## TaW2Mo (Cmm2), (010) surface, 9.0 Å film
GGA-PBEsol results
surface energy: 3.2 J/m²

## ordered InSb₀.₅As₀.₅ (P4̄m2, No. 115)
GGA-PBEsol results
density: 5.638 g/cm³
mean distance to the nearest neighbour: 2.703 Å
mean distance from As to its 4 nearest neighbours: 2.672 Å
mean distance from Sb to its 4 nearest neighbours: 2.794 Å

## Co₆Pd(100) slab (C2/m, No. 12), 12.6 Å thin film
vdW-DF-C09 results
density of states within about 0.2 eV of the Fermi level: 1.156 states/eV per atom
spin polarisation near the Fermi level: -73.42 %
largest spin moment on one atom: 1.882 μB

## MoTeSe (C2/m, No. 12), freestanding sheet, 1 ML
LDA results
hole mass (harmonic mean over directions): 0.674 m_e

## Ti2NCl (P-6m2), C substituting for N, 1 in 9
LDA results
remark: doubtful: it includes the strain energy of another functional's geometry
substitution energy: 2.9 eV

## rock-salt tin selenide(001) slab, 9.1 Å thin film
GGA-PBE results
electron affinity: 3.9 eV
measured: SnSe (orthorhombic (GeS-type, Pnma)): electron affinity 4.03 eV ((100) face, photoemission plus optical absorption)

## Na₃Ag₂Cl₅ (Immm, No. 71)
PBE+D3(BJ) results
mean electron mass: 0.36 electron masses

## scotlandite (lead sulfite)
HSE06@PBE results
calculated band gap: 4.4 eV